Task: estimate the evGW0@PBEsol result for Bi3Mg4K2Cs2Sb in I4mm.
Answer: calculated lowest direct band-gap energy E_dir 1.105 eV

Q: What does HSE06 give for In3NbS4 in I-43m?
A: The calculated lowest direct band-gap energy E_dir is 2.626 eV.

Q: What does evGW0@PBEsol give for La2SrTe2F4 in I4/mmm?
A: The calculated lowest direct band-gap energy E_dir is 2.111 eV.

Q: What does HISS give for CaCdZnTe2Se in C2?
A: The calculated lowest direct band-gap energy E_dir is 2.358 eV.

Task: estimate the PBEsol result for Cu2ScYO2Te2 in P4mm.
Answer: calculated lowest direct band-gap energy E_dir 1.217 eV

Task: estimate the M11 result for CdCsP in P-6m2.
Answer: calculated lowest direct band-gap energy E_dir 4.801 eV

Q: What does evGW0@r2SCAN give for ZrZnK2S4 in P2/m?
A: The calculated lowest direct band-gap energy E_dir is 2.419 eV.

Task: estimate the HSE06 result for monoclinic HfO2 (under uniaxial strain of +1% in the [001] direction).
Answer: calculated lowest direct band-gap energy E_dir 5.753 eV
As measured, unstrained HfO2 (monoclinic, P21/c) has a smallest direct gap of 5.61 eV (powder, 300 K, diffuse reflectance).

Q: What does HSE06 give for MgBaS2O8 in R-3 ((10-10)-plane biaxial strain: +2.4%)?
A: The calculated lowest direct band-gap energy E_dir is 7.983 eV.

Task: estimate the PBEsol result for Ga2O3 in Pbcn (under uniaxial strain of -2% in the [001] direction).
Answer: calculated lowest direct band-gap energy E_dir 2.582 eV
Experiment gives unstrained Ga2O3 (β, monoclinic, C2/m) a smallest direct gap of 4.76 eV.

Task: estimate the HSE06 result for ScGaN2 in R-3m (at 7.5 GPa).
Answer: calculated lowest direct band-gap energy E_dir 4.252 eV

Q: What does DD-r2SCANH give for CdSrSbH in P3m1 (fixed SrZnSbH cell)?
A: The calculated lowest direct band-gap energy E_dir is 2.637 eV.

Q: What does HSE06 give for SnMgSe2 in P63mc (+1.6% uniaxial strain along [1-100], other dimensions held)?
A: The calculated lowest direct band-gap energy E_dir is 2.040 eV.

Task: estimate the HSE06 result for ordered Mg0.5Zn0.5O in R3m.
Answer: calculated lowest direct band-gap energy E_dir 3.385 eV
Measurements on Mg0.5Zn0.5O (alloy, P63mc) find a band gap of 4.5 eV (film).

Task: estimate the HSE06 result for MgCuN in P42/mmc.
Answer: calculated lowest direct band-gap energy E_dir 0.770 eV

Task: estimate the r²SCAN result for GeC in R-3m (+1.5% biaxial strain in the (10-10) plane).
Answer: calculated lowest direct band-gap energy E_dir 1.829 eV

Q: What does HISS give for YCaAgF6 in P3?
A: The calculated lowest direct band-gap energy E_dir is 6.737 eV.

Task: estimate the HSE06 result for ZrS2 in C2/m.
Answer: calculated lowest direct band-gap energy E_dir 1.934 eV

Q: What does HSE06 give for Na2PdF3Br in Amm2?
A: The calculated lowest direct band-gap energy E_dir is 1.632 eV.

Task: estimate the HLE16 result for VY2AsO8 in I-4m2.
Answer: calculated lowest direct band-gap energy E_dir 3.259 eV

Task: estimate the HSE06 result for SnCaO3 in R-3 (+2% (0001) biaxial strain, out-of-plane dimension fixed).
Answer: calculated lowest direct band-gap energy E_dir 4.655 eV

Task: estimate the ωB97X result for tetragonal rutile SnO2 ((100)-plane biaxial strain: +1.5%).
Answer: calculated lowest direct band-gap energy E_dir 7.626 eV
Measurements on unstrained SnO2 (P42/mnm) find a band gap of 3.6 eV (bulk).

Task: estimate the HSE06 result for HgLi2SiS2Se2 in C2.
Answer: calculated lowest direct band-gap energy E_dir 2.587 eV

Task: estimate the r²SCAN result for PbCd4S5 in R3m.
Answer: calculated lowest direct band-gap energy E_dir 1.703 eV

Task: estimate the HSE06 result for HgCu2SiS4 in I-42m.
Answer: calculated lowest direct band-gap energy E_dir 1.583 eV

Q: What does r²SCAN give for GaBiAg2O4 in P-3m1?
A: The calculated lowest direct band-gap energy E_dir is 1.989 eV.

Task: estimate the r2SCAN+D3(BJ) result for LuHBrI in P63mc.
Answer: calculated lowest direct band-gap energy E_dir 3.832 eV

Q: What does HSE06 give for CdCN2 in R-3m ((11-20)-plane biaxial strain: +1.6%)?
A: The calculated lowest direct band-gap energy E_dir is 3.592 eV, the strain energy per atom is 3.822 meV atom⁻¹ and the mean in-plane stress (negative in compression) is 2.968 GPa.

Q: What does MVS give for tetragonal zircon VBiO4 (under uniaxial strain of +4.5% in the [001] direction)?
A: The calculated lowest direct band-gap energy E_dir is 2.550 eV.

Q: What does optB88-vdW give for AlIn5N6 in P3m1?
A: The calculated lowest direct band-gap energy E_dir is 0.163 eV.

Q: What does HSE06 give for ordered Cd0.2Zn0.8Te in P3m1 ((0001)-plane biaxial strain: -1%)?
A: The calculated lowest direct band-gap energy E_dir is 1.831 eV.

Q: What does r²SCAN give for KNaTl2Cl4 in P2/m?
A: The calculated lowest direct band-gap energy E_dir is 3.881 eV.